First-principles data

1. Bi4La4O3S8F (I-42m, tetragonal): r2SCAN+rVV10 enthalpy of formation -2.05 eV atom⁻¹
2. TlCs3F6 (Fm-3m, cubic): PBEsol atomic volume 23.8 Å³ per atom [measured: TlCs3F6 (I4/mmm): volume = 22.22 Å³/atom (diffraction)]
3. GaAuCl4 (C2/m, monoclinic): rev-vdW-DF2 calculated E_gap 2.75 eV
4. BiLuBa2O6 (Fm-3m, cubic): r2SCAN mass density 8.07 g/cm3, energy relative to the most stable decomposition products -112 meV atom⁻¹, cohesive energy E_c 5.45 eV atom⁻¹
5. NiCaO2 (R-3m, rhombohedral): r2SCAN+U maximum local magnetic moment 1.70 μB, μ_0M 0.00 T, energy change from FM to the most stable non-FM ordering -1 meV per magnetic atom
6. RaCsI3 (Pnma, orthorhombic): PBE atomic volume 59.6 Å³ per atom
7. Ba2SiSe4 (P2_1/m, monoclinic): r2SCAN magnetic moment 0.00 Bohr magnetons per atom
8. CrRbCl3 (P4/mbm, tetragonal): r2SCAN+U+rVV10 maximum local magnetic moment 3.47 μB, μ_0M 0.38 T, energy change from FM to the most stable non-FM ordering 7.8 meV per magnetic atom
9. CsP3O8 (P1, triclinic): r2SCAN atomic volume 16.2 Å³ per atom
10. Nd3FeO6 (Cmc21): r2SCAN+U enthalpy of formation -3.25 eV atom⁻¹
11. ScSrO2F (Cmcm, orthorhombic): r2SCAN+rVV10 enthalpy of formation -3.72 eV atom⁻¹
12. W4ScB5 (Cmcm, orthorhombic): r2SCAN atomic volume 10.6 Å³ per atom